Computed values

| formula | space group | system | observed | functional | remark | atomic volume [Å3/atom] |
|---|---|---|---|---|---|---|
| ordered In0.5Ga0.5N | R3m | - | - | PET-OMAD-S (machine-learned potential) | - | 13.4 |
| Nb2HfCN2 | Imm2 | +1.2% uniaxial strain along [010] | - | PET-MAD-S 1.6 (machine-learned potential) | - | 11.4 |
| Ba2LaRuO6 | R-3 | - | Ba2LaRuO6 (P-1): volume 15.59 Å³/atom (diffraction) | GGA-PBE | - | 16.0 |
| Pb8CdNi | C222 | - | - | revPBE | - | 31.1 |
| LiBr | F-43m | - | LiBr (Fm-3m): volume 20.81 Å³/atom (diffraction) | RPBE+D3 | - | 24.9 |
| Ni5CuFe2 | Pmmm | +0.5% biaxial strain in the (001) plane | - | GGA-PBE | - | 11.3 |
| W2Li2O7 | P-1 | -1% biaxial strain in the (001) plane | unstrained W2Li2O7 (P-1): volume 12.26 Å³/atom (diffraction) | r²SCAN | - | 12.3 |
| HAuO2 | Pmn21 | - | - | GGA-PBE | doubtful: the cell's symmetry or starting geometry may have kept it from a lower structure | 10.4 |
| ordered In0.6Ga0.4N | Cm | +0.75% uniaxial strain along [010] | - | GFN1-xTB (tight binding) | - | 15.4 |
| RbCuTe | P4/nmm | +1% biaxial strain in the (001) plane | - | PET-OMAD-S (machine-learned potential) | - | 28.5 |
| NbAlO4 | P-4m2 | - | - | r²SCAN | - | 9.8 |
| NbYO4 | P2/c | +1.6% biaxial strain in the (001) plane | unstrained NbYO4 (C2/c): volume 12.36 Å³/atom (diffraction) | PET-MAD-S 1.6 (machine-learned potential) | - | 12.5 |